First-principles data

- AlSi₂O₈P (space group P1): r²SCAN, of the electrons alone, at long wavelengths refractive index n 1.492, birefringence magnitude 0.005
- antiferroelectric sodium cyanide (space group Pmmn), gap: HSE06, wavelength: 589, thickness: 500: r²SCAN with independent particles and HSE06's gap, at 589 nm refractive index at 589 nm 1.55, birefringence value (Δn) at λ = 589 nm 0.243; vs experimental value: NaCN (B1, Fm-3m): refractive index 1.452 (at 589 nm)
- K2BiH (space group Pnma): r²SCAN formation enthalpy -0.38 eV atom⁻¹
- Ni₅TiKTe₂ (space group P4/mmm): r²SCAN+rVV10, for the best-conducting or the mean polarisation Epl of the lowest plasmon mode (best-conducting or average polarization) 13.72 eV
- Sn₄In₃P₃S₄ (space group R3m): r²SCAN+rVV10 mean atomic volume 25.0 Å3/atom
- zincblende cuprous bromide: r²SCAN+D4 density 5.35 g cm⁻³; vs experimental value: density 5.05 g/cm³
- Rb2CdIn4As (space group P4mm): PET-MAD, harmonic (on a structure that the potential relaxed and DFT didn't) lowest Γ-point optical phonon frequency from a machine-learned potential (negative if imaginary) 15 cm⁻¹, highest Γ-point phonon frequency without LO-TO splitting (machine-learning potential) 174 cm⁻¹, lowest cell-doubling zone-boundary phonon frequency (MLIP, imaginary modes shown as negative) 10 cm⁻¹, frequency of the most unstable phonon mode with a machine-learned interatomic potential (negative, or 0 if all modes are stable) 0 cm⁻¹, highest phonon frequency from a machine-learned interatomic potential 174 cm⁻¹, first moment of the normalised phonon DOS from a machine-learned potential 87 cm⁻¹
- ordered CeGe₀.₅Si₁.₅ (space group P6̄m2): GGA-PBEsol electrical resistivity of a square nanowire 8 nm wide at room temperature 29.7 μΩ cm
- brannerite-type thorium titanate: r²SCAN+D4 total magnetic moment per atom 0.00 Bohr magnetons per atom
- ZnTcSc₂ (space group Fm3̄m): GGA-PBEsol electrical resistivity at 300 K 22.5 μΩ cm
- VCdAgO₄ (space group Fdd2): r²SCAN density 5.83 g cm⁻³, energy relative to competing phases 37 meV per atom, cohesive energy per atom 4.58 eV atom⁻¹
- PdTe₅ (space group P3̄m1): GGA-PBEsol total magnetic moment per atom 0.00 Bohr magnetons per atom
- SrH2 (space group Fm-3m): r²SCAN+rVV10 mean atomic volume 16.6 Å3/atom; vs experimental value: SrH2 (Pnma): volume 14.93 Å³/atom (293 K, diffraction)
- MgCa₃Si₂ (space group Pmn2₁): r²SCAN+rVV10, averaged at 300 K mean hole effective mass mh* 0.45 m_0
- HoLaO₂Te (space group I4mm): Slack's formula on r²SCAN's elastic constants κL (Slack, 300 K) 3.4 W/m-K
- Ga2SiAs2 (space group Imm2), temperature: 300, grain: 50: r²SCAN LTC in the direction of easiest heat flow at room temperature from the phonon Boltzmann equation at the r2SCAN level 32.97 W/m-K, isotopically pure average lattice thermal conductivity at room temperature (r2SCAN, BTE) 27.53 W/m-K, 4-phonon to total scattering rate ratio for heat-carrying modes (phonon BTE, r2SCAN, 300 K) 8 %, r2SCAN BTE mean free path Λ50 at 50% thermal conductivity accumulation at room temperature 295.4 nm, bulk-normalised phonon thermal conductivity κph/κph,bulk at grain size d = 50 nm and T = 300 K (r2SCAN) 26 %